[DFT-LDA] Rb2PtF6 in Fm-3m: volume = 15.6 Å³ per atom
[r2SCAN meta-GGA] Pb2SnSTe2 in P3m1, -1.6% biaxial strain in the (0001) plane: lattice constant a = 4.376 Å, lattice constant c = 11.06 Å, density = 7.428 g/cm³, mean distance to the nearest neighbour = 3.081 Å, shortest distance from Te to its first shell of neighbours = 3.144 Å, longest distance from Te to its first shell of neighbours = 3.242 Å
[HISS] VMoNi10 in P-1: volume = 10.7 Å³ per atom
[DFT (PBEsol)] Zr2TiC3 in I4/mmm: phonon-limited resistivity at 300 K = 22.6 μΩ cm
[AM05] LaNi2P2 in I4/mmm, +1% biaxial strain in the (001) plane: volume = 15.0 Å³ per atom; vs experiment: unstrained LaNi2P2 (I4/mmm): volume 15.47 Å³/atom (diffraction)
[DFT (PBEsol)] tetragonal copper monoxide in P42/mmc: volume = 10.7 Å³ per atom; vs experiment: CuO (C2/c): volume 9.85 Å³/atom (diffraction)
[PET-MAD-S 1.6 (machine-learned potential)] rhombohedral RbLaS2 (rubidium lanthanum sulfide) in R3m: volume = 31.0 Å³ per atom; vs experiment: RbLaS2 (R-3m): volume 30.54 Å³/atom (293 K, diffraction)
[HSE06 hybrid DFT] rhombohedral Nb-V compound Nb5V2 in R-3m: density of states within about 0.2 eV of the Fermi level = 1.169 states/eV per atom
[SevenNet-0 (machine-learned potential)] tetragonal ZrRuNiSi2 (zirconium ruthenium nickel silicide) in I-4m2: elastic constant C44 = 42.57 GPa, Poisson's ratio (Hill average) = 0.386, longitudinal speed of sound in a polycrystal = 5.749 km/s, transverse speed of sound in a polycrystal = 2.476 km/s, elastic Debye temperature = 339.1 K
[DFT (PBEsol)] tetragonal Rb2CsNbO4 (rubidium cesium niobium oxide) in I-42m: shear modulus (Hill average) = 7.35 GPa, Young's modulus (Hill average) = 20.31 GPa, elastic constant C11 = 46.76 GPa, elastic constant C12 = 23.48 GPa, elastic constant C13 = 26.86 GPa
[PET-OMat-S (machine-learned potential)] MgCdSn2P2As2 in P1, -1.5% uniaxial strain along [100]: lowest optical phonon at the zone centre (negative if imaginary) = 56.94 cm⁻¹
[r2SCAN meta-GGA] rhombohedral SnSi3 (tin silicide) in R-3m, +3% biaxial strain in the (0001) plane, other dimensions held: theoretical band gap = 0.23 eV
[HSE06 hybrid DFT] trigonal Rh4S3OCl4 in P3m1: theoretical band gap = 2.21 eV
[rigid-ion Morse (force field)] tetragonal Sr2Sc2O5 (strontium scandium oxide) in P4/mmm (remark: without LO-TO splitting): highest zone-center phonon = 859 cm⁻¹
[CHGNet 0.3.0+D3(BJ) (machine-learned potential)] Kr in Pm-3n, at 6 GPa (remark: without LO-TO splitting): highest zone-center phonon = 127 cm⁻¹
[MACE-MPA-0 (machine-learned potential)] rhombohedral Ge3Si7 in R3m, +0.75% biaxial strain in the (0001) plane: lowest optical phonon at the zone centre (negative if imaginary) = 61.07 cm⁻¹
[AM05] rhombohedral CaMgSe2 (calcium magnesium selenide) in R-3m: volume = 23.1 Å³ per atom
[optB88-vdW] Fe5Al4Si in P4/mmm: density of states within about 0.2 eV of the Fermi level = 1.041 states/eV per atom, spin polarisation near the Fermi level = -55.75 %, largest spin moment on one atom = 0.724 μB
[DFT (PBEsol)] monoclinic BaTaNbO6 (barium tantalum niobium oxide) in Cm, +1.5% uniaxial strain along [001]: lowest optical phonon at the zone centre (negative if imaginary) = 82.55 cm⁻¹, mean electronic relative permittivity = 4.064, long-wavelength refractive index (mean over directions) = 2.016
[MS1] orthorhombic V2PdSi2 (vanadium palladium silicide) in Immm: volume = 13.6 Å³ per atom
[LDA (VWN)] trigonal CsRb2At3 in P-3m1: hole mass (harmonic mean over directions) = 0.924 m_e
[r2SCAN meta-GGA] orthorhombic Mg2PtO4 (magnesium platinum oxide) in Cmmm (remark: doubtful): electron effective mass = 0.74 electron masses
[r2SCAN meta-GGA] orthorhombic Ti-Zn-Al compound TiZnAl in Immm: formation energy = -0.36 eV per atom
[r2SCAN meta-GGA] Sr3FeCu2O6 in C2/m, on the lattice of Ca3FeCu2O6: lowest optical phonon at the zone centre (negative if imaginary) = 111.9 cm⁻¹
[r2SCAN meta-GGA] CuPt-ordered InAlP2 in R3m, -1% biaxial strain in the (0001) plane: theoretical smallest direct gap = 2.117 eV; vs experiment: In0.5Al0.5P (zincblende random alloy, F-43m): smallest direct gap 2.6 eV (film, low-temperature optical absorption)
[TPSS] tetragonal Co-Cu-Sn compound CoCuSn4 in P4/mmm (remark: doubtful: it includes the strain energy of another functional's geometry): formation energy = -0.04 eV per atom
[r2SCAN meta-GGA] La2GaFeO6 in R-3 (remark: not the ground state): largest spin moment on one atom = 4.034 μB
[PET-MAD-S 1.6 (machine-learned potential)] KRb3F8 in Immm: highest zone-centre vibration of the computed cell = 459.9 cm⁻¹
[PBEsol+DMFT] Heusler NbCo2Al in Fm-3m, -0.8% biaxial strain in the (001) plane: largest lasting moment of a d shell in the paramagnet = 0.565 μB, largest instantaneous moment of a d shell = 1.708 μB, mass enhancement of the quasiparticles = 2.065
[PET-OMAD-S (machine-learned potential)] α-gallia in R-3c: bulk modulus = 211 GPa; vs experiment: bulk modulus 220 GPa (powder, synchrotron X-ray diffraction in a diamond-anvil cell)
[HSEsol] tetragonal TlPd5As (thallium palladium arsenide) in P4/mmm (remark: without LO-TO splitting): highest zone-center phonon = 243 cm⁻¹
[DFT-LDA] TaPtZn2 in P4mm: density of states within about 0.2 eV of the Fermi level = 0.318 states/eV per atom, mean Fermi velocity = 5.370 10⁵ m/s